Calculated properties

| Compound | Symmetry | System | Method | Result | expt. |
|---|---|---|---|---|---|
| YS | Fm-3m | on the lattice of LaS | GGA-PBEsol | bulk modulus B0 41 GPa | unstrained YS (Fm-3m): bulk modulus = 96.95 GPa (single crystal, from ultrasonic single-crystal elastic constants) |
| Ti8C2N3 | C2/m, monoclinic | under biaxial strain of +1.5% in the (001) plane, other dimensions fixed | r²SCAN | ⟨dNN⟩ 2.102 Å; minimum distance from N to its nearest neighbors 2.092 Å; maximum distance from N to its first-shell neighbors 2.128 Å | - |
| Rh5RuAl6 | Cmmm | - | MS0 | ΔEf -1.21 eV/atom | - |
| Pb2TiO4 | I4/mmm, tetragonal | - | AM05 | harmonic mean of the directional hole effective masses 0.408 m₀ | - |
| CaZn2O3 | Immm, orthorhombic | P = 20 GPa | HSE | V/N 10.3 Å³/atom | - |
| Ga2BPAs2 | Imm2, orthorhombic | under biaxial strain of +3% in the (001) plane, other dimensions fixed | HSE | calculated E_gap 1.04 eV | - |
| TiW3S4Se4 | P3m1, trigonal | - | M11-L | electronic DOS in a window of about ±0.4 eV centered on the Fermi energy 0.179 states/eV per atom | - |
| CsRbLaRuO6 | F-43m, cubic | - | GGA-PBEsol | V/N 15.6 Å³/atom | - |